Calculations on K2HgO2 [I4/mmm] with DFT (PBEsol) yield a volume per atom of 21.1 A^3/atom. Measurements on it find a volume of 21.47 Å³/atom (diffraction). With DFT (PBE), we obtain for tetragonal La₃LuO₄Cl₄ [I4mm] a volume per atom of 19.2 A^3/atom. Calculations on TiO₂(B) with PET-MAD-S 1.6 (machine-learned potential) yield a volume per atom of 11.9 A^3/atom. Experimentally, TiO2 (P42/mnm) has a volume of 10.39 Å³/atom (diffraction). Calculations on rutile SnO₂ with MACE-MPA-0+D3(BJ) (machine-learned potential) yield a volume per atom of 12.3 A^3/atom. When it is measured, the volume is 11.92 Å³/atom (diffraction). Calculations on orthorhombic CoAuSi₂ [Pmn2₁] with SevenNet-l3i5 (machine-learned potential) yield a volume per atom of 14.8 A^3/atom. Calculations on tetragonal GeSiO₄ [I4₁md] with MACE-MPA-0+D3(BJ) (machine-learned potential) yield a volume per atom of 8.7 A^3/atom. Calculations on tetragonal Ni₃Cu [I4/mmm] with DFT (PBE) yield a volume per atom of 11.1 A^3/atom. With DFT (PBEsol), we obtain for wurtzite ZnO [P6₃mc] a volume per atom of 11.8 A^3/atom. Measurements on ZnO (P63mc) find a volume of 11.90 Å³/atom (298 K, diffraction). With PET-MAD-S 1.6 (machine-learned potential), we obtain for cubic Nb₃In [Pm-3n] a volume per atom of 18.8 A^3/atom. Experiment gives it a volume of 18.64 Å³/atom (diffraction). With DFT-LDA, we obtain for tetragonal AgAu [P4/mmm] a volume per atom of 16.3 A^3/atom. Calculations on monoclinic In₂GaAs₃ [Cc] with SevenNet-0+D3(BJ) (machine-learned potential) yield a volume per atom of 26.5 A^3/atom. Calculations on orthorhombic HfSi₂ [Fddd] with DFT (PBEsol) yield a volume per atom of 15.7 A^3/atom. Experiment gives HfSi2 (Cmcm) a volume of 16.23 Å³/atom (diffraction). Calculations on Ba2SrSn3O9 [P-3m1] with MACE-MPA-0 (machine-learned potential) yield a volume per atom of 14.4 A^3/atom. Calculations on FeCo8Se3S5 [I4mm] with PET-OMat-S (machine-learned potential) yield a volume per atom of 14.9 A^3/atom. Calculations on rhombohedral SnGeSeTe [R3m] with PET-MAD-S 1.6 (machine-learned potential) yield a volume per atom of 28.5 A^3/atom. With DFT (PBEsol), we obtain for scheelite ZrGeO₄ a volume per atom of 10.4 A^3/atom. In the lab, it shows a volume of 10.41 Å³/atom (diffraction). With PET-OMAD-S (machine-learned potential), we obtain for HfTiC [R3m] a volume per atom of 14.5 A^3/atom. Calculations on orthorhombic AlGaH₆ [Imma] with DFT (PBEsol) yield a volume per atom of 11.8 A^3/atom. With PET-OMAD-S (machine-learned potential), we obtain for δ-WN [P-6m2] a volume per atom of 10.1 A^3/atom. Experiment gives WN (P-6m2) a volume of 10.23 Å³/atom (diffraction). With PBE+D3(BJ), we obtain for monoclinic BiSbSe₂Te [C2/m] a volume per atom of 29.0 A^3/atom. With DFT-LDA, we obtain for rhombohedral Ge₄TeSe₃ [R3m] a volume per atom of 22.4 A^3/atom. Calculations on tetragonal CoPd₂Ni₂ [I4mm] with DFT (PBEsol) yield a volume per atom of 12.2 A^3/atom. With DFT (PBEsol), we obtain for tetragonal ZrTi₃O₈ [I-42m] a volume per atom of 10.1 A^3/atom. With SevenNet-0 (machine-learned potential), we obtain for MgTiO3 [R32] a volume per atom of 10.5 A^3/atom. When MgTiO3 (R-3) is measured, the volume is 10.26 Å³/atom (diffraction).